At the vdW-DF-C09 level, C incorporated on the N sublattice (C_N) in tetragonal BaZrN2 in I-42d (C doping level: 25%) shows a calculated maximum gap around the Fermi energy of 1.441 eV and a calculated energy gap between occupied and unoccupied states of 0.000 eV. As measured, undoped BaZrN2 (P4/nmm) has a band gap of 1.97 eV (polycrystal, optical absorption edge).